Calculated properties

formula & space group & system & theory & remark & result & observed \\
\hline
B20 AlPt & P213 & (001) surface, 7.3 Å film & DFT-r2SCAN & - & vacuum work function 4.6 eV & - \\
NbMoSe$_2$S$_2$ & No. 156 & neutral antisite Se on the Mo sublattice, supercell size: 24 atoms & DFT-PBE & - & DOS within ~0.4 eV of E$_F$ 0.522 states/eV per atom & - \\
GeIn2Te4 & R-3m & sheet, 1 layer & rev-vdW-DF2 & - & formation energy from the elements -0.2 eV per atom & - \\
Si$_2$SnGe & No. 115 & - & DFT (LDA) & - & bulk modulus B$_0$ 72 GPa & - \\
Ca2WN2 & C2/m & - & DFT-PBE & - & DOS within ~0.2 eV of E$_F$ 0.412 states/eV per atom & - \\
WHfTiVO$_8$ & No. 3 & - & TPSS & doubtful: it includes the strain energy of another functional's geometry & energy relative to the composition-weighted average of WTi$_2$VO$_8$ and WHf$_2$VO$_8$ in their C222 forms 4.202 meV/atom & - \\
zinc indium aluminum oxide Zn$_2$InAl$_3$O$_8$ & No. 8 & Li substituting for Zn (site 2 of 2), substitution level 1/4 & PBE+D3(BJ) & doubtful & cell spin magnetic moment 0.000 Bohr magnetons; maximum local spin moment 0.000 Bohr magnetons & - \\
GeCrTe3 & - & Sc substituting for Cr in a sheet, 1 in 6 & DFT-PBE & - & valence band maximum below the vacuum level 5.0 eV & - \\
InScNP & No. 160 & (11$\bar{2}$0)-oriented surface, 5.6 Å thick film & DFT-PBEsol & - & surface energy γ 0.8 J m-2 & - \\
CuPt-ordered Ga$_2$PAs & - & (11$\bar{2}$0)-oriented surface, 3.9 Å thick film & DFT-PBE & - & calculated minimum direct band gap 1.950 eV & GaP0.5As0.5 (alloy, F-43m): smallest direct gap 2.04 eV (polycrystal, 1e+17 carriers per cm³, 300 K, electroreflectance) \\
PbGa$_2$GeTe$_2$ & No. 12 & - & r2SCAN+D3(BJ) & - & unit-cell parameter a 23.89 Å; b 4.228 Å; unit-cell parameter c 7.335 Å; crystal density 6.074 g/cm3; mean NN distance 2.593 Å; conventional-cell β 95.55 deg & - \\
In$_2$GaN$_2$As & No. 44 & (0 1 0)-oriented surface, 5.6 Å thick film & DFT-r2SCAN & doubtful: it includes the strain energy of another functional's geometry & surface energy γ 1.1 J m-2 & - \\
NbN & - & (10-10) film, about 8 Å thick, with Ta for the outermost Nb & DFT-PBE & - & DOS within ~0.2 eV of E$_F$ 0.483 states/eV per atom & - \\
NbSiAs & No. 129 & (1 0 0)-oriented surface, 10.4 Å thick film & DFT-PBEsol & - & DOS within ~0.2 eV of E$_F$ 0.415 states/eV per atom & - \\
ZrTiGe$_2$Si$_2$ & No. 22 & - & DFT-PBE & - & unit-cell parameter a 5.081 Å; b 8.679 Å; unit-cell parameter c 8.918 Å & - \\
magnesium zinc oxide MgZn$_3$O$_4$ & No. 160 & (11$\bar{2}$0)-oriented surface, 8.1 Å thick film & HSEsol & - & calculated minimum direct band gap 3.165 eV & Mg0.25Zn0.75O (alloy, wurtzite, P63mc): band gap 3.8 eV (film, 300 K, optical absorption) \\
lead iron tin oxide PbFe$_2$SnO$_6$ & No. 146 & Al substituting for Pb, substitution level 1/4 & DFT-PBEsol & doubtful & cell spin magnetic moment 0.201 Bohr magnetons; maximum local spin moment 3.634 Bohr magnetons & - \\
yttrium silver lead silicide Y$_3$Ag$_3$Pb$_2$Si & No. 189 & - & DFT (LDA) & - & calculated band gap 0.0 eV & - \\
MgAg$_2$Al intermetallic & No. 225 & - & PET-MAD-S 1.6 (machine-learned potential) & - & mean atomic volume 17 A^3/atom & - \\
copper oxide CuO & No. 131 & - & PBE+D3(BJ) & - & DOS within ~0.2 eV of E$_F$ 0.542 states/eV per atom; ⟨v$_F$⟩ 3.051 10⁵ m/s & - \\
FePt$_2$Ni$_5$ intermetallic & No. 123 & Pd substituting for Ni (next to 8 Ni and 4 Pt), dopant: Pd, 20% & LAK & - & DOS within ~0.4 eV of E$_F$ 0.728 states/eV per atom; spin polarization around the Fermi energy -63.24 %; cell spin magnetic moment 7.569 Bohr magnetons; maximum local spin moment 3.312 Bohr magnetons & - \\
Ga$_2$TeSe & No. 187 & - & HSE06@PBE & - & calculated band gap 0.8 eV & GaTe0.5Se0.5 (alloy, monoclinic, C2/m): band gap 1.8 eV (nanostructure, photoluminescence) \\
Bi$_2$Sb$_2$SSe$_5$ & No. 12 & - & PBE+D3(BJ) & - & average distance between Se and its 3 nearest neighbours 2.860 Å & - \\
B1 ZrN & - & O substituting for N, substitution level 1/16 & DFT-PBE & - & DOS within ~0.4 eV of E$_F$ 0.309 states/eV per atom & - \\
manganese nickel phosphide MnNiP & No. 189 & Cu substituting for Ni, dopant: Cu, 11.1% & DFT-PBEsol & - & DOS within ~0.4 eV of E$_F$ 0.653 states/eV per atom; cell spin magnetic moment 19.24 Bohr magnetons; maximum local spin moment 2.125 Bohr magnetons & - \\
rock-salt CsCl & Fm-3m & (001) surface, 6.9 Å film & SCAN & doubtful: it includes the strain energy of another functional's geometry & surface energy γ 0.1 J m-2 & - \\
K$_2$Ag$_8$Te$_3$Se$_3$ & No. 25 & Ba substituting for K (19-fold site), substitution level 1/4 & DFT-PBEsol & - & DOS within ~0.4 eV of E$_F$ 0.288 states/eV per atom & - \\
calcite-type SrCO$_3$ & No. 167 & Mg substituting for Sr, substitution level 1/8 & DFT-r2SCAN & - & unit-cell parameter a 5.099 Å; unit-cell parameter c 18.07 Å; average bond length at the dopant site (6 nearest neighbors) 2.157 Å; lattice volume change on a per-atom basis -6.238 % & - \\
orthorhombic ZnGeN$_2$ & No. 33 & - & HSE06@PBE & - & calculated band gap 3.0 eV & band gap 3.4 eV (vapor-liquid-solid grown, photoluminescence) \\
Heusler Ni2MnSn & Fm-3m & (110) surface, 8.4 Å film & DFT (LDA) & doubtful: it includes the strain energy of another functional's geometry & surface energy γ 1.7 J m-2 & - \\
PdSe2 & Pa-3 & - & revPBE & - & calculated band gap 0.0 eV & PdSe2 (layered pentagonal, Pbca): band gap 0.5 eV (optical transmission and reflection) \\
Cd3Hg3S2Se4 & P3m1 & P substituting for Se (site 2 of 4), 1 in 12 & DFT-r2SCAN & - & unit-cell parameter a 4.280 Å; unit-cell parameter c 21.07 Å; average bond length at the dopant site (4 nearest neighbors) 2.477 Å; lattice volume change on a per-atom basis -0.943 % & - \\